With r²SCAN, we obtain for V(Pd)^{0} (site 3 of 4) in tetragonal SnAg2Pd9 (space group P4/mmm) (24-atom cell, from the pure elements) a formation energy of 1.25 eV.

With r²SCAN, we obtain for Cr(Fe) in monoclinic FeMn3B4 (space group Pm) (1 in 4) a density of states within about 0.4 eV of the Fermi level of 0.306 states/eV per atom, a spin polarisation near the Fermi level of -1.70 %, a net spin moment of the cell of 32.8 μB and a largest spin moment on one atom of 2.400 μB.

Calculations on the tetragonal Mo4Nb5 (1 1 0) surface (space group I4/mmm) (13.6 Å film) with HSE03 yield a computed band gap of 0.00 eV.

With BEEF-vdW, we obtain for rhombohedral Cu6Co (space group R-3m) a density of states within about 0.2 eV of the Fermi level of 0.446 states/eV per atom, a spin polarisation near the Fermi level of -33.62 % and a largest spin moment on one atom of 1.597 μB.

With PBEsol, we obtain for a neutral Rh-on-Co antisite in SrRhCoSi2 (space group I-4m2) (25-atom cell) a density of states within about 0.4 eV of the Fermi level of 0.416 states/eV per atom.

Calculations on Lu substituting for Y in LaYOs4 (space group F-43m) (1 in 4) with TM yield a density of states within about 0.4 eV of the Fermi level of 1.095 states/eV per atom.

With PBEsol, we obtain for monoclinic Zr3Ba2O8 (space group C2/m) a bulk modulus of 109 GPa.

With HSE06, we obtain for the rhombohedral Y2PTe (11-20) surface (space group R-3m) (6.1 Å film) (remark: doubtful) a density of states within about 0.2 eV of the Fermi level of 0.279 states/eV per atom.

Calculations on the orthorhombic Fr5Br4I (1 0 0) surface (space group Immm) (10.5 Å film) with r2SCAN+D3(BJ) yield an electron affinity of 1.40 eV.

With r²SCAN, we obtain for hexagonal ZnPtBa (space group P6_3/mmc) a density of states within about 0.4 eV of the Fermi level of 0.415 states/eV per atom.

With r2SCAN+rVV10, we obtain for Fe(Zn) in ilmenite-type ZnSiO3 (1 in 8) a net spin moment of the cell of 4 μB and a largest spin moment on one atom of 3.485 μB.

Calculations on orthorhombic Ru2BaO6 (space group Pbam) with r2SCAN+D3(BJ)-ATM yield a density of states within about 0.4 eV of the Fermi level of 0.642 states/eV per atom.

With HSE06, we obtain for the tetragonal NiRh2Mg (1 0 0) surface (space group I-4m2) (5.6 Å film) a computed band gap of 0.00 eV.

Calculations on MgTi2Pt2CuZn2 (space group P-4m2) with BEEF-vdW yield a density of states within about 0.4 eV of the Fermi level of 0.569 states/eV per atom.

Calculations on V substituting for Ta in a sheet of Ta2CS2 (1 in 14) with r²SCAN yield a substitution energy of 0.58 eV.

With v2-sregTM, we obtain for tetragonal GaPdZr2 (space group P4/mmm) (remark: doubtful) a mean Fermi velocity of 3.764 10⁵ m/s.

Calculations on the (10-10) surface of YSeF (space group P63/mmc) (3.5 Å film) with HISS+SOC yield a computed band gap of 3.40 eV.

Calculations on Ag(In) in wurtzite InP (space group P6_3mc) (1 in 24) with HSE06 yield a computed widest gap near the Fermi level of 1.219 eV and a computed gap between filled and empty levels of 0.000 eV. In experiments on InP (P63mc), the band gap is 1.42 eV (nanostructure, 300 K, photoluminescence).

With HSE06, we obtain for the (11-20) surface of Ge3Si2C (space group P3m1) (5.6 Å film) a work function of 4.81 eV.

With PBEsol, we obtain for rhombohedral SrGeF (space group R-3m) a hole mass (harmonic mean over directions) of 0.969 m_e, a shear modulus (Hill average) of 36.25 GPa, a Young's modulus (Hill average) of 90.41 GPa, an elastic constant C11 of 112.4 GPa and an elastic constant C12 of 41.43 GPa.

With r2SCAN+rVV10, we obtain for triclinic Pt4SnS10 (space group P-1) a lattice constant a of 3.570 Å, a lattice constant b of 8.243 Å and a lattice constant c of 10.86 Å.

Calculations on the (11-20) surface of Cr2TaNbC4 (space group R-3m) (7.7 Å film) with HSE06 yield a computed band gap of 0.00 eV.

Calculations on the trigonal Zn2CdS2Te (11-20) surface (space group P3m1) (10.2 Å film) with r2SCAN+D3(BJ) yield a computed smallest direct gap of 1.802 eV.

Calculations on H(i)^{0} in rhombohedral Bi2AlGa (space group R3m) (28-atom cell, from the pure elements) with PET-MAD-S 1.6 (machine-learned potential) yield a formation energy of 0.91 eV.

Calculations on P substituting for O in SrZnO2 (space group P3121) (1 in 18) with r2SCAN+D3(BJ)-ATM yield a substitution energy of 4.91 eV.

Calculations on the tetragonal RuV7 (1 0 0) surface (space group I4/mmm) (6.3 Å film) with PBEsol yield a work function of 4.86 eV.

Calculations on the trigonal Zn2BaSb2 (11-20) surface (space group P-3m1) (6.8 Å film) with r²SCAN yield an electron affinity of 2.84 eV.

With r²SCAN, we obtain for V(O)^{0} in sodalite-type Al6Cd4O12S (46-atom cell) a largest shift of a host atom of 0.592 Å.

With PBEsol, we obtain for cubic Au4Co16Ti3Sc (space group P-43m) a density of states within about 0.4 eV of the Fermi level of 1.260 states/eV per atom, a spin polarisation near the Fermi level of -61.84 %, a largest spin moment on one atom of 1.391 μB and an energy of mixing from TiCo4Au and ScCo4Au in the F-43m structure of 1.036 meV/atom.

Calculations on the (11-20) surface of NiCu4Al2 (space group R3m) (6.6 Å film) with PBEsol yield a computed band gap of 0.00 eV.

With r²SCAN, we obtain for the monoclinic Bi4Ti (0 0 1) surface (space group C2/c) (6.8 Å film) (remark: doubtful: the cells may differ in a second way, such as a distortion that only some of them made, so their differences needn't come from the stated change) a surface energy of 0.19 J/m².

Calculations on As(Te) (3-fold site) in orthorhombic AgYBaTe3 (space group Cmcm) (1 in 18) with r²SCAN (remark: doubtful) yield a substitution energy of 1.70 eV.